Q: What does hybrid DFT (HSE06) give for Zr₅Ag (101) [P4/mmm] (12.2 Å film)?
A: The calculated band gap is 0.0 eV.

Q: What does DD-r²SCANH give for a neutral selenium monovacancy in Rb₃TaS₂Se₂ [Fmm2] (32-atom cell) (remark: doubtful)?
A: The calculated widest DOS gap near the Fermi level E_F is 2.398 eV.

Task: estimate the DFT (r2SCAN) result for Sb substituting for Ag in hcp Ag [P63/mmc] (5.56% Sb).
Answer: lattice constant a 2.925 Å, cell length c 4.784 Å, mean distance between the dopant and its 12 nearest neighbours 2.967 Å and relative change in volume per atom 2.204 %

Task: estimate the hybrid DFT (HSE06) result for a (110)-oriented film of PtAg (about 8 Å thick ({100} on the underlying cubic axes), with Au for the outermost Ag).
Answer: DOS within ~0.2 eV of E_F 0.433 states/eV per atom

Task: estimate the r²SCAN+D3(BJ) result for the (010) surface of CaMg3Zn [P21/m] (8.5 Å film).
Answer: calculated band gap 0.0 eV

Task: estimate the DFT-LDA result for magnesium-site germanium in MgAl₂O₄ [Cmcm] (1 in 6) (remark: doubtful: it includes the strain energy of another functional's geometry).
Answer: energy of substitution 5.2 eV

Q: What does optB88-vdW give for a neutral lanthanum monovacancy in CaMg₅La₂ [C2/m] (32-atom cell, from the pure elements) (remark: doubtful: it includes the strain energy of another functional's geometry)?
A: The ΔE_f is 1.6 eV.

Task: estimate the DFT (PBEsol) result for a (10-10) film of RhPdAs (about 11 Å thick (on the ordered crystal's own axes)).
Answer: DOS within ~0.2 eV of E_F 0.410 states/eV per atom

Task: estimate the hybrid DFT (HSE06) result for a neutral aluminum antisite on the copper site in Ba₂PdCuAl₆ [R-3m] (40-atom cell).
Answer: DOS within ~0.4 eV of E_F 0.249 states/eV per atom

Task: estimate the hybrid DFT (HSE06) result for MgScPd₅Pt [I2₁2₁2₁].
Answer: calculated band gap 0.0 eV

Q: What does r²SCAN+D3(BJ) give for selenium-site arsenic in Bi₂S₂Se [Immm] (20% As)?
A: The net μ_spin per cell is 1 μ_B and the largest local spin magnetic moment μ_spin is 0.385 μ_B.

Q: What does SevenNet-l3i5 (machine-learned potential) give for CsMnBr₃ [P6₃/mmc] (remark: not the ground state)?
A: The cell volume per atom is 35 Å³ per atom.
Experiment gives it a volume of 32.76 Å³/atom (diffraction).

Q: What does AM05 give for scandium-site zirconium (8-fold site) in Sc₅Te₃ [P6₃/mcm] (10% Zr)?
A: The DOS within ~0.4 eV of E_F is 0.848 states/eV per atom.

Q: What does MS1 give for BaGdO₂ [R-3m] (remark: doubtful: it includes the strain energy of another functional's geometry)?
A: The ΔE_f is -2.8 eV/atom.

Q: What does r²SCAN+D3(BJ) give for hafnium-site niobium in HfTe₃ [P2₁/m] (1 in 8)?
A: The DOS within ~0.4 eV of E_F is 0.277 states/eV per atom.

Task: estimate the BEEF-vdW result for magnesium-site palladium (3-fold site) in hexagonal Mg₃BN₃ (1 in 24) (remark: doubtful: it includes the strain energy of another functional's geometry).
Answer: energy of substitution 3.7 eV

Task: estimate the DFT (r2SCAN) result for CdInAsS (11-20) [R3m] (10.6 Å film).
Answer: ionization energy 5.6 eV

Task: estimate the HISS result for a two-dimensional structure of Mo₂S₃Te (remark: doubtful).
Answer: ionization energy 6.7 eV

Task: estimate the DFT (PBEsol) result for ZrRhCuIn [F-43m].
Answer: ΔE_f -0.5 eV/atom

Q: What does DD-r²SCANH give for silver-site antimony in chalcopyrite AgGaSe₂ [I-42d] (1 in 8)?
A: The calculated energy separation between the highest filled and lowest empty states is 0.646 eV.

Task: estimate the mTASK result for BaSrIn (110) [F-43m] (14.4 Å film) (remark: doubtful: the run may have ended in a false, metastable or unconverged electronic or spin state).
Answer: DOS within ~0.2 eV of E_F 1.463 states/eV per atom

Q: What does hybrid DFT (HSE06) give for CsRb2MgBr5 [Immm]?
A: The cell volume per atom is 38 Å³ per atom.

Q: What does DFT-LDA give for a neutral silicon antisite on the iron site in Fe₂Si₃ [P-3m1] (30-atom cell, Si-rich) (remark: doubtful: it includes the strain energy of another functional's geometry)?
A: The ΔE_f is 0.3 eV.

Task: estimate the hybrid DFT (HSE06) result for a neutral arsenic monovacancy in Mo₂P₃As [Cm] (36-atom cell, from the pure elements) (remark: doubtful: it includes the strain energy of another functional's geometry).
Answer: ΔE_f 3.4 eV